Simulation summary

## Ga4P2AsSb (No. 8)
DFT-LDA results
remark: doubtful: the gap is so narrow that the bands may be inverted
hole effective mass (harmonic mean over directions): 0.097 m0

## aluminum nitride (No. 225), (110) in-plane biaxial strain of -1.5%
CHGNet 0.3.0 (machine-learned potential) results
E(ε) − E(0): 5.834 meV/atom
⟨σ∥⟩ (tension positive): -7.792 GPa

## Ge5S4Se (Immm)
GGA-PBE results
cell volume per atom: 20.6 A^3/atom

## Co3Pt2Ni3 (No. 99)
DFT-LDA results
remark: doubtful
magnetic moment: 0.98 μB per atom

## WRe3STe7 (No. 6)
r²SCAN+rVV10 results
heat of formation: -0.07 eV per atom

## Li2TaNbO6 (No. 146)
GGA-PBE results
remark: doubtful: it includes the strain energy of another functional's geometry
heat of formation: -2.63 eV per atom

## MoNbN2 (No. 187)
GGA-PBE results
N(E) within ~0.2 eV of EF: 0.470 states/eV per atom
average Fermi velocity: 3.841 10⁵ m/s

## SrIn2 (P63/mmc), +2% uniaxial strain along [1-100]
PET-OMAD-S (machine-learned potential) results
E(ε) − E(0): 1.940 meV/atom
uniaxial stress (+ tensile, − compressive): 1.094 GPa

## BaAl2B2O7 (No. 155), (0001) in-plane biaxial strain of -1.5%
GGA-PBEsol results
perpendicular strain ε⊥ along the (0001) normal: 1.819 %

## hafnium oxide (No. 29), +0.5% axial strain in the [100] direction
MACE-MPA-0 (machine-learned potential) results
E(ε) − E(0): 0.266 meV/atom
uniaxial stress (+ tensile, − compressive): 1.508 GPa

## CdH2O2, 2D sheet
GGA-PBE results
calculated Eg (direct): 2.272 eV

## germanium disulfide (No. 72), (001) in-plane biaxial strain of +1.2%
rVV10 results
hole effective mass (harmonic mean over directions): 1.772 m0
E(ε) − E(0): 0.612 meV/atom
⟨σ∥⟩ (tension positive): 0.307 GPa

## silicon carbide (No. 187)
WC results
remark: doubtful: it includes the strain energy of another functional's geometry
energy relative to the P63mc (form 1) phase: 1272 meV/atom

## gallium nitride, +2% biaxial (0001) strain at constant perpendicular cell length
GGA-PBEsol results
E(ε) − E(0): 12.52 meV/atom
⟨σ∥⟩ (tension positive): 8.626 GPa

## β-bismuth monoiodide, (100) in-plane biaxial strain of +1%
optB88-vdW results
E(ε) − E(0): 0.854 meV/atom
⟨σ∥⟩ (tension positive): 0.319 GPa

## Ba3ZrRuSnO9 (Amm2)
GGA-PBEsol results
magnetic moment: 0.14 μB per atom

## In4TeSe2S (No. 8)
r2SCAN meta-GGA results
hole effective mass (harmonic mean over directions): 0.336 m0

## MgZnSi2N4 (No. 7)
GGA-PBEsol results
lattice constant a: 5.021 Å
unit cell dimension b: 5.264 Å
lattice parameter c: 8.094 Å
crystallographic density Dx: 3.990 g cm⁻³
mean NN distance: 1.825 Å
cell angle beta (conventional cell): 128.2 °

## GaAlN2 (P3m1)
HSE06@PBE results
calculated Eg (direct): 3.985 eV

## HfPtS4 (No. 10)
PET-OMat-S+D3(BJ) (machine-learned potential) results
heat of formation: -1.01 eV per atom

## MoPbS4 (No. 65)
GGA-PBEsol results
cell volume per atom: 22.6 A^3/atom

## RePC (No. 25)
revTPSS results
calculated energy gap: 0.00 eV

## Sc2InAlO6 (R3), at 6 GPa
GGA-PBEsol results
remark: without LO-TO splitting
ω_max(Γ): 671 cm-1

## Mn5SiP3 (No. 15)
GGA-PBE results
magnetic moment: 0.83 μB per atom

## CaV4O8 (No. 166)
revPBE results
magnetic moment: 0.40 μB per atom

## TiNbO4 (I-4m2), -1.6% uniaxial strain along [110]
GGA-PBEsol results
magnetic moment: 0.09 μB per atom

## beta-tin (No. 141), -2.4% axial strain in the [110] direction
MS2 results
calculated energy gap: 0.00 eV
experimental value: unstrained Sn (I41/amd): band gap = 0 eV (a metal, no gap)

## HfNbGe2Si2 (No. 5)
TPSS results
N(E) within ~0.2 eV of EF: 0.283 states/eV per atom

## WTi2V2C5 (No. 160), (0001) in-plane biaxial strain of +0.8%
GGA-PBE results
N(E) within ~0.2 eV of EF: 0.348 states/eV per atom
E(ε) − E(0): 2.225 meV/atom
⟨σ∥⟩ (tension positive): 4.664 GPa

## Zr2AlC (No. 194), keeping the Ti2AlC lattice
r2SCAN meta-GGA results
mean NN distance: 2.329 Å
average distance from the Zr site to its 3 nearest neighbors: 2.178 Å

## lithium indium oxide (No. 141), -1% axial strain in the [001] direction
HSE06@PBE results
calculated energy gap: 3.37 eV
experimental value: unstrained LiInO2 (tetragonal, I41/amd): band gap = 4.0 eV (powder, UV-vis diffuse reflectance)

## AuIn4 (No. 68)
GGA-PBEsol results
cell volume per atom: 24.2 A^3/atom